Formula & Symmetry & System & Method & Result & observed \\
\hline
wurtzite zinc sulfide & P6$_3$mc, hexagonal & +0.75% shear, axes [0001] and [1$\bar{1}$00] & SG4 & calculated energy gap 2.21 eV & unstrained ZnS (2H, P63mc): band gap = 3.91 eV (2 K, gap at Gamma) \\
MoAl$_7$ & P2/m, monoclinic & - & EAM (force field) & shear modulus (VRH average) 23.37 GPa; Hill Young's modulus E$_H$ 62.91 GPa; Poisson's ratio ν$_H$ in the Hill approximation 0.346; polycrystalline P-wave velocity 5.297 km s⁻¹; transverse sound velocity v$_t$ of the polycrystalline aggregate 2.571 km s⁻¹; Debye temperature from elastic constants 336.4 K & - \\
LaIr$_3$Rh$_2$ & P6/mmm, hexagonal & - & PBEsol+DMFT & largest paramagnetic-state d-shell local moment at long times 0.112 μ_B; instantaneous d-shell moment (maximum over sites) 1.257 μ_B; quasiparticle mass enhancement factor m*/m$_b$ 1.086 & - \\
CsGeTlCl$_6$ & P312, trigonal & - & G0W0+BSE & E$_b$ (lowest direct exciton) 1.344 eV; real part of the complex refractive index at 589 nm with excitonic effects 1.848 & - \\
Na$_2$N$_3$Br & P4/mbm, tetragonal & - & HSE06+BSE & E$_b$ (lowest direct exciton) 1.492 eV; real part of the complex refractive index at 589 nm with excitonic effects 1.905 & - \\
VZnSe$_2$ & P$\bar{4}$m2, tetragonal & - & rVV10+SOC & calculated energy gap 0.00 eV & - \\
Ru3Zn & P-6m2 & - & HSE06 & DOS within ~0.2 eV of E$_F$ 0.400 states/eV per atom; avg. Fermi velocity v$_F$ 6.995 10⁵ m/s & - \\
Cs2Mg2PAs & P4mm & - & PET-OMAD-S (machine-learned potential) & E$_{form}$ -0.67 eV/atom & - \\
Li$_6$BiSb & P4/mmm, tetragonal & (1+1) SL & PBEsol & compression modulus 32 GPa & - \\
Pb$_2$BiI & R$\bar{3}$m, rhombohedral & - & PBEsol & E$_{form}$ -0.26 eV/atom & - \\
AlB2-type scandium diboride & - & - & vdW-DF2 & mean atomic volume 10.3 Å^3/atom & volume = 10.08 Å³/atom (diffraction) \\
Au$_3$AsTe$_4$ & I$\bar{4}$2m, tetragonal & - & vdW-DF-cx & mean atomic volume 30.3 Å^3/atom & - \\
InCdF3 & Pm-3m & - & vdW-DF-cx & mean atomic volume 17.0 Å^3/atom & - \\
ScTlTe$_3$ & Cmc2$_1$, orthorhombic & - & HSE06+D3(BJ) & mean atomic volume 31.0 Å^3/atom & - \\
Rb$_2$Li$_2$ThO$_4$ & C2/m, monoclinic & - & PBEsol & E$_{form}$ -2.32 eV/atom & - \\
Hf2GaO & Cm & - & HISS & calculated energy gap 0.00 eV & - \\
RhPd$_2$Sn & P4/mmm, tetragonal & - & PBEsol & Debye temperature from elastic constants 318.8 K & - \\
SnSi7 & P-4m2 & -0.5% biaxial strain in the (001) plane & TPSS & mean atomic volume 21.7 Å^3/atom & - \\
Ti4Pt4Sn3Si & P-43m & - & TM & directional harmonic mean hole mass ⟨1/m$_h$*⟩⁻¹ 0.743 m0; mixing energy relative to TiPtSn and TiPtSi in the F$\bar{4}$3m structure 13.91 meV atom⁻¹ & - \\
Zr$_3$AlC$_2$ MAX phase & - & - & PBEsol & DOS within ~0.4 eV of E$_F$ 0.316 states/eV per atom & - \\
Zn3Se2Te & C222 & - & r2SCAN & E$_{form}$ -0.73 eV/atom & - \\
HfZr2VN2 & Amm2 & - & AM05 & DOS within ~0.4 eV of E$_F$ 0.586 states/eV per atom & - \\
TaV3Ga2C2 & P3m1 & - & LDA & mean atomic volume 11.9 Å^3/atom & - \\
CdHgZn$_2$Te$_4$ & I$\bar{4}$, tetragonal & - & TASK & electron effective mass 0.11 m0 & - \\
ZnAl$_4$As$_4$Se & R3m, rhombohedral & - & PET-OMat-S (machine-learned potential) & compression modulus 64 GPa & - \\
beryllium sulfide & P4$_2$/mnm, tetragonal & - & r2SCAN & mean atomic volume 15.1 Å^3/atom & - \\
W$_2$MoPd & P4/mmm, tetragonal & - & r2SCAN & E$_{form}$ 0.28 eV/atom & - \\
MnNi7 & Fm-3m & - & PBEsol & compression modulus 215 GPa & - \\
Sc$_4$HfTiIn$_6$ & I4/mmm, tetragonal & (001)-plane biaxial strain: +0.75% & PBEsol & electron spin polarization in an energy window around E$_F$ 14.03 %; highest spin moment of any atom 0.352 μ_B; E$_{strained}$ − E$_{unstrained}$ 0.812 meV atom⁻¹; mean in-plane stress σ$_∥$ (positive = tensile) 0.849 GPa & - \\
Ba$_2$Ag$_2$SO$_3$ & Fmmm, orthorhombic & - & PBEsol & E$_{form}$ -1.28 eV/atom & - \\
Co2Ni2GePb & P4mm & - & LDA & magnetic moment per atom 0.18 μB/atom & - \\
Zr$_2$V$_2$SnGe & Imma, orthorhombic & - & PBEsol & mean atomic volume 17.8 Å^3/atom & - \\